DFT results

When ordered Cd₀.₇₅Zn₀.₂₅O (C2/m, no. 12) is calculated with PBE0, the computed band gap is 1.69 eV. Experiment gives Cd0.75Zn0.25O (alloy, Fm-3m) an optical gap of 2.8 eV. When NiFe₂ (P3̄m1, no. 164) (under biaxial strain of -3.6% in the (0001) plane) is calculated with PBE, the computed band gap is 0.00 eV. When TiZrPb₂O₆ (P4/mmm, no. 123) is calculated with HSE06, the computed band gap is 2.85 eV. We ran HSE06 on Mg₃Se₂Te (P3m1, no. 156) (under biaxial strain of +0.75% in the (0001) plane) and found that its computed band gap is 2.59 eV.